Calculated properties

With DFT-PBEsol, we obtain for Sn in P4/nmm (remark: doubtful: this method may have relaxed the cell to another structure than the given one) a DOS near E_F (about ±0.4 eV) of 0.528 states/eV per atom.

Calculations on HfTa3O8 in Cmmm with LAK (remark: doubtful) yield a DOS near E_F (about ±0.4 eV) of 0.825 states/eV per atom.

With DFT-PBEsol, we obtain for WCo in Pm-3m a DOS near E_F (about ±0.4 eV) of 1.459 states/eV per atom, a maximum zone-centre phonon frequency ω_max of the modelled cell of 130.2 cm⁻¹ and a largest on-site spin moment of 0.999 Bohr magnetons.

With DFT-r2SCAN, we obtain for TaPt2Si3 in Pmc21 (in the VPt2Si3 lattice) a DOS near E_F (about ±0.4 eV) of 0.251 states/eV per atom.

Calculations on Hf2Zr5N7 in C2/m (C2/m ordering, 38% unlike pairs) with DFT-PBEsol yield a DOS near E_F (about ±0.4 eV) of 0.313 states/eV per atom.

Calculations on NbMoWTiO8 in Pm with AM05 yield a DOS near E_F (about ±0.4 eV) of 0.494 states/eV per atom.

With DFT-r2SCAN, we obtain for ordered Zr0.25Ti0.75Si2 in Amm2 a DOS near E_F (about ±0.4 eV) of 0.264 states/eV per atom.

With DFT-PBEsol, we obtain for Ti3VO8 in C2/m (+1.5% biaxial strain parallel to (100)) (remark: doubtful) a DOS near E_F (about ±0.4 eV) of 0.287 states/eV per atom and a degree of spin polarisation around E_F of 85.86 %.

Calculations on NbMoO4 in C2/m with DFT-PBEsol yield a DOS near E_F (about ±0.4 eV) of 0.296 states/eV per atom.

In experiments on Ni0.5Pt0.5 (alloy, Fm-3m), the ordered moment is 0.28 μB (for Ni, magnetic diffuse neutron scattering). Calculations on L10 NiPt in P4/mmm (spins ferromagnetic) with DFT-PBE yield a DOS near E_F (about ±0.4 eV) of 1.466 states/eV per atom, a degree of spin polarisation around E_F of -34.45 % and a largest on-site spin moment of 0.659 Bohr magnetons.

Calculations on TiMoGe4 in P2/c (in the TiMoSi4 lattice) with DFT (LDA) yield a DOS near E_F (about ±0.4 eV) of 0.432 states/eV per atom.

With PW91, we obtain for Pt3In7 in Im-3m (remark: doubtful) a DOS near E_F (about ±0.4 eV) of 0.280 states/eV per atom.